DFT results

According to PBEsol+D3(BJ), copper monoxide (CuO) in P4_2/mmc, tetragonal has a density of states within about 0.2 eV of the Fermi level of 0.546 states/eV per atom and a mean Fermi velocity of 3.056 10⁵ m/s.

At the PBE level, a S atom occupying an As lattice site in InGaNAs in P3m1, trigonal (25% S) shows a lattice constant a of 3.751 Å, a lattice constant c of 6.482 Å, a mean distance from the doped site to its 4 nearest neighbours of 2.542 Å and a change in volume per atom of -0.024 %.

At the SevenNet-l3i5 (machine-learned potential) level, the (010) surface of TiIrO4 in Cmmm (6.5 Å film) shows a surface energy of 0.64 J/m².

At the PBE level, a (0 0 1) slab of lanthanum yttrium oxide La4Y2O9 in C2/m, monoclinic (8.8 Å film) shows an electron affinity of 1.48 eV.

At the PBE level, neutral antisite Sc on the Ga sublattice in scandium gallium carbide Sc3GaC in Pm-3m, cubic (35-atom cell) shows a mean outward shift of the defect site's first shell of neighbours of 0.071 Å and a largest shift of a host atom of 0.100 Å.

According to LDA, ordered Sc0.75Al0.25N (0 1 0) in C2/m, monoclinic (7.7 Å film) (remark: doubtful: it includes the strain energy of another functional's geometry) has a surface energy of 3.07 J/m².

In the lab, Cd0.5Zn0.5S0.5Se0.5 (wurtzite, P63mc) shows a band gap of 2.45 eV (film, 300 K, optical transmission). According to PBE0@PBE, the (11-20) surface of CdZnSSe in P3m1 (6.2 Å film) has a calculated smallest direct gap of 3.676 eV.

At the rev-vdW-DF2 level, the chromium niobium selenide CrNbSe4 in Pmn2_1, orthorhombic shows a density of states within about 0.4 eV of the Fermi level of 0.454 states/eV per atom, a spin polarisation near the Fermi level of 9.06 % and a largest spin moment on one atom of 2.445 μB.

When GaS (P63/mmc) is measured, the ionisation energy is 6.5 eV. According to r2SCAN+D3(BJ), a free-standing 2D crystal of β-gallium monosulfide in P6_3/mmc, hexagonal (1 layer) has an ionization potential of 6.52 eV.

According to SevenNet-l3i5 (machine-learned potential), an As atom occupying a Ge lattice site (site 3 of 4) in ordered Sn0.125Si0.375Ge0.5 in P3m1, trigonal (1 in 16) has a substitution energy of 0.23 eV.

According to HSE06@PBE, a (11-20)-oriented film of yttrium monoaluminate (YAlO3) (about 11 Å thick, with Se for the outermost O) has a calculated smallest direct gap of 3.893 eV.

According to PBEsol, Pb3Sn2S2Se3 (11-20) in R-3m, rhombohedral (4.3 Å film) (remark: doubtful: it includes the strain energy of another functional's geometry) has a surface energy of 0.28 J/m².